{"compound": "LuFe4Ge2", "space_group": "Pnnm", "method": "DFT (r2SCAN)", "bulk elastic modulus [GPa]": 126, "experiment": "LuFe4Ge2 (ZrFe4Si2-type, P42/mnm): bulk modulus 160 GPa (high-pressure powder x-ray diffraction)"}